AlHf4N4 [I4/m], lattice parameters set to ScHf4N4 values by HISS -> N(E) within ~0.2 eV of EF 0.226 states/eV per atom
RbLiAg2Te2 [P-3m1] by hybrid DFT (HSE06) -> computed lowest direct bandgap 1.424 eV
SiSnGe2O8 [Imm2] by DFT (PBEsol) -> shear sound speed (polycrystalline) 4.529 km/s, Debye characteristic temperature from elastic data 703.7 K
BaSc2Y [P4/mmm] by MACE-MPA-0 (machine-learned potential) -> average volume per atom 34.3 Å³/atom
Cs3LaSc2S6 [Cm] by DFT (PBEsol) (remark: without LO-TO splitting) -> ω_max(Γ) 285 cm^-1
Rb4Pd2Se3S [Cm] by DFT (PBEsol) (remark: doubtful) -> directionally averaged hole effective mass (harmonic mean) 1.453 m_0
SrLaRh2N2 [P-4m2] by PET-OMat-S (machine-learned potential) -> wavenumber of the lowest-lying optical phonon at the Brillouin zone centre (negative if imaginary) 78.76 cm^-1
ZrNbMoP3 [R3] by DFT (r2SCAN) -> ΔEf -1.04 eV/atom
Zn2Be3Te5 [I-4m2] by PET-OMAD-S+D3(BJ) (machine-learned potential) -> wavenumber of the lowest-lying optical phonon at the Brillouin zone centre (negative if imaginary) 49.28 cm^-1
Pd2Zn3 [P-3m1] by r2SCAN+D3(BJ) -> N(E) within ~0.2 eV of EF 0.345 states/eV per atom
Zn3HfTi2N6 [C2/m] by DFT (r2SCAN) -> wavenumber of the lowest-lying optical phonon at the Brillouin zone centre (negative if imaginary) -128.5 cm^-1
Mo3WO12 [P1] by hybrid DFT (HSE06) -> shear sound speed (polycrystalline) 2.409 km/s, Debye characteristic temperature from elastic data 332.1 K
zirconium trisulfide [P21/m], +1.5% [100] uniaxial strain by MACE-MPA-0+D3(BJ) (machine-learned potential) (remark: without LO-TO splitting) -> ω_max(Γ) 494 cm^-1 [lab value: unstrained ZrS3 (P21/m): highest zone-centre phonon 530 cm⁻¹ (Raman)]
TaZrCN [P63mc] by hybrid DFT (HSE06) (remark: without LO-TO splitting) -> ω_max(Γ) 685 cm^-1
Nb2MoRu4Cu [P4/mmm], lattice parameters set to Nb2MoRu4Ag values by DFT (PBEsol) -> N(E) within ~0.2 eV of EF 0.855 states/eV per atom
Nb2GeC MAX phase [P63/mmc] by DFT (r2SCAN) -> computed E_gap 0.00 eV [lab value: band gap 0 eV (a metal, no gap)]
ZnLaNi2As2 [P-3m1] by DFT (r2SCAN) -> ρ × λ parallel to the c axis 16.80 10⁻¹⁶ Ω m²
B6N5Sb [Pmm2] by DFT (r2SCAN) -> density 4.614 g cm⁻³, average nearest-neighbor distance 1.670 angstrom, unit-cell parameter a 2.634 angstrom, unit cell dimension b 9.263 angstrom, c-axis length 3.785 angstrom, avg. NN distance at the Sb site (4 neighbors) 2.306 angstrom
Sc2HgIn [Fm-3m] by HISS -> computed E_gap 0.00 eV
RbSr2TaO5 [Immm] by DFT (r2SCAN) -> computed lowest direct bandgap 3.940 eV
HfZr3Se6Te2 [P3m1], -1.5% biaxial strain in the (0001) plane by rVV10 -> wavenumber of the lowest-lying optical phonon at the Brillouin zone centre (negative if imaginary) 16.12 cm^-1
Cd8S6SeTe [R3m], +2% [0001] uniaxial strain by DFT (PBEsol) -> average volume per atom 26.4 Å³/atom
LaLuS2 [R-3m] by r2SCAN+rVV10 -> computed E_gap 0.00 eV
CdIn2S2Se2 [C2] by DFT (PBEsol) -> average volume per atom 26.7 Å³/atom
Nb3Rh [Pm-3n], (111) in-plane biaxial strain of -2% by DFT (r2SCAN) -> N(E) within ~0.2 eV of EF 0.684 states/eV per atom, E_strain 12.87 meV atom⁻¹, average in-plane stress (tensile positive) -6.169 GPa
Y3GaN [Pm-3m], +1.6% strain along the [001] axis, no transverse cell relaxation by DFT (PBEsol) -> N(E) within ~0.2 eV of EF 0.364 states/eV per atom, ħω_p (directional average) 3.208 eV, free-carrier plasma energy in the ab plane 3.188 eV, unscreened plasma frequency along c 3.249 eV, product of resistivity and electron mean free path, averaged over directions 22.65 10⁻¹⁶ Ω m², ρ0λ within the basal plane 22.98 10⁻¹⁶ Ω m²
FePtP [P4/nmm] by SevenNet-l3i5 (machine-learned potential) -> C44 22.35 GPa, Poisson's ratio (Hill) 0.426, longitudinal sound velocity vl (polycrystalline) 4.954 km/s, shear sound speed (polycrystalline) 1.777 km/s, Debye characteristic temperature from elastic data 256.6 K
B19 MoIr, -1% [001] uniaxial strain by DFT (r2SCAN) -> average volume per atom 14.6 Å³/atom [lab value: unstrained MoIr (Pmma): volume 14.64 Å³/atom (diffraction)]
TiTa4Mo [C2/m], -1.5% uniaxial strain along [100] by GAM -> N(E) within ~0.2 eV of EF 1.242 states/eV per atom
InAlSb2 [P-4m2], (001) in-plane biaxial strain of +0.8% by MS0 -> average volume per atom 32.5 Å³/atom
SrPdIrGe2 [I-4m2] by PET-OMat-S (machine-learned potential) -> wavenumber of the lowest-lying optical phonon at the Brillouin zone centre (negative if imaginary) 96.05 cm^-1
Sc3HfNb2P6 [C2/m] by PET-OMAD-S (machine-learned potential) -> wavenumber of the lowest-lying optical phonon at the Brillouin zone centre (negative if imaginary) 47.34 cm^-1